Calculated properties

r2SCAN+D3(BJ) run on SrCu3Ga (I4mm) finished: computed VBM–CBM gap = 0.00 eV
HISS run on D022 VPd3, under biaxial strain of +2% in the (001) plane (remark: doubtful: the cell isn't fully relaxed) finished: computed VBM–CBM gap = 0.00 eV
HSEsol run on Ca2SF2 (P-3m1), +1.5% shear, axes [0001] and [1-100] finished: computed VBM–CBM gap = 4.66 eV
mBEEF run on Ru5Ni (P-6m2), uniaxial strain ∥ [1-100]: +3.6% finished: computed VBM–CBM gap = 0.00 eV
DFT (PBEsol) run on BaCN2 (R-3m), under biaxial strain of -1% in the (0001) plane finished: computed VBM–CBM gap = 2.97 eV
rVV10 run on WMoN (P2/m) finished: computed VBM–CBM gap = 0.00 eV
DFT (LDA) run on ordered AuAlS1.5Se0.5 (C2) finished: computed VBM–CBM gap = 1.71 eV
hybrid DFT (HSE06) run on Ti3Cu4Si2 (P-62m) finished: computed VBM–CBM gap = 0.00 eV
DFT (r2SCAN) run on Cs3AuO (Pm-3m) (remark: doubtful: the gap is so narrow that the bands may be crossed or inverted) finished: computed VBM–CBM gap = 0.03 eV
DFT (LDA) run on SrCd2P2 (P-3m1) finished: computed VBM–CBM gap = 0.54 eV; vs measured: band gap = 1.29 eV (a direct gap, at 298 K, by photoluminescence, on a powder)
HSE12s run on B2 CoSi, +1% axial strain along [001] at fixed cross-section finished: computed VBM–CBM gap = 0.00 eV
MS0 run on PbZn3Se2Te2 (Cm), in the unit cell of CdZn3Se2Te2 finished: computed VBM–CBM gap = 0.95 eV
hybrid DFT (HSE06) run on RhCu2 (C2/m) finished: computed VBM–CBM gap = 0.00 eV
B3LYP run on ZnTlAlSe3Te (P1), (001)-plane biaxial strain: -1.5%, cell clamped out of plane finished: computed VBM–CBM gap = 1.57 eV
HISS+SOC run on In2Al5P7 (I-4m2), on the lattice of In2Al5As7 finished: computed VBM–CBM gap = 2.53 eV
hybrid DFT (HSE06) run on Sc3HfZr2Ru6 (Immm) finished: computed VBM–CBM gap = 0.00 eV